Calculated properties

Ba2TiTaS6 [P-3m1] / r2SCAN+rVV10 / atomic volume: 23 A^3/atom
V2Fe4H [P4/mmm] / r2SCAN meta-GGA / atomic volume: 11 A^3/atom
Lu7Te [Cmcm] / r2SCAN+rVV10 / atomic volume: 28 A^3/atom; vs measured: volume 28.38 Å³/atom (diffraction)
RhPb2 [I4/mcm] / r2SCAN meta-GGA / atomic volume: 22 A^3/atom; vs measured: volume 21.64 Å³/atom (diffraction)
HgSnBiSb [P-3m1] / r2SCAN meta-GGA / atomic volume: 35 A^3/atom
Ca3Sc2Ti3O12 [P1] / r2SCAN meta-GGA / atomic volume: 11 A^3/atom
CaBrCl [Pmn21] / r2SCAN+rVV10 / atomic volume: 27 A^3/atom
LiI3 [P42/m] / r2SCAN+D4 / atomic volume: 43 A^3/atom
Na2PdCuH6 [Fm-3m] / r2SCAN meta-GGA / atomic volume: 9 A^3/atom
NaPd2H [Fd-3m] / DFT (PBEsol) / atomic volume: 16 A^3/atom
HfGaAlSi [I-4m2] / r2SCAN meta-GGA / atomic volume: 16 A^3/atom
Be2Sb2O5 [C2/c] / r2SCAN meta-GGA / atomic volume: 12 A^3/atom
caesium metaarsenite [C2/c] / r2SCAN+rVV10 / atomic volume: 21 A^3/atom
Sc3Ir [Pnma] / r2SCAN meta-GGA / atomic volume: 21 A^3/atom
PdTeSe [P3m1] / optB86b-vdW / atomic volume: 22 A^3/atom
ThGe [Fm-3m] / r2SCAN meta-GGA / atomic volume: 28 A^3/atom; vs measured: volume 27.45 Å³/atom (diffraction)